Calculated properties

* SnGeTeSe in P1: PET-OMat-S (machine-learned potential) volume 29.3 Å³ per atom
* AgCuS in Cmcm, Ni substituting for Cu, 1 in 8: LAK (remark: doubtful: it includes the strain energy of another functional's geometry) substitution energy 0.35 eV
* orthorhombic Ta<sub>2</sub>NbGe<sub>6</sub> in C222: RPBE volume 16.8 Å³ per atom
* hexagonal Na<sub>17</sub>CdSb<sub>6</sub> in P-62m: DFT-PBEsol lattice constant a 9.170 Å, lattice constant c 9.520 Å
* trigonal Li<sub>2</sub>HfF<sub>6</sub> (10-10) surface in P-31m, 17.2 Å slab: DFT-PBEsol surface energy 0.28 J/m²
* LaRhSi3 in I4mm: SevenNet-0 (machine-learned potential) volume 18.2 Å³ per atom
* orthorhombic CoNiSi<sub>2</sub> (1 1 0) surface in Pmm2, 6.5 Å slab: DFT-PBE (remark: doubtful: it includes the strain energy of another functional's geometry) surface energy 1.36 J/m²
* tetragonal ordered Mg<sub>0.5</sub>Cd<sub>0.5</sub>Se (1 1 0) surface in I-42d, 17.0 Å slab: PBE+D3 (remark: doubtful: it includes the strain energy of another functional's geometry) surface energy 0.55 J/m²
* monoclinic MoTe<sub>2</sub> in P2<sub>1</sub>/m: PBE+D3(BJ) volume 24.2 Å³ per atom; vs measured: MoTe2 (P63/mmc): volume = 24.96 Å³/atom (diffraction)
* orthorhombic SnSi<sub>2</sub>CGe<sub>2</sub> (1 0 0) surface in Imm2, 3.6 Å slab: DFT-PBE ionization energy 4.75 eV
* orthorhombic ordered Sc<sub>0.75</sub>In<sub>0.25</sub>N in Cmmm, carbon on the nitrogen site (CN) (next to 1 In and 5 Sc), 6.25% C-doped: vdW-DF-cx (remark: doubtful) net spin moment of the cell 0.271 μB, largest spin moment on one atom 0.069 μB
* FeCoB in Fmmm, (110) surface, 7.2 Å film: PET-OMat-S (machine-learned potential) surface energy 2.63 J/m²
* antifluorite Li2S in Fm-3m, Zn substituting for Li, 1 in 32: DFT (LDA) net spin moment of the cell 0.991 μB, largest spin moment on one atom 0.273 μB
* FePt2Ni in P4/mmm, (110) surface, 7.7 Å film: DFT-PBE mean distance to the nearest neighbour 2.619 Å, distance between the film's outermost nuclei 5.692 Å, shortest distance between two atoms 2.602 Å
* SnHfSiO6 in P2: DFT-PBEsol (remark: doubtful) hole mass (harmonic mean over directions) 2.906 m_e
* trigonal Cd<sub>2</sub>HgS<sub>2</sub>Se (11-20) surface in P3m1, 8.5 Å slab: RPBE electron affinity 4.06 eV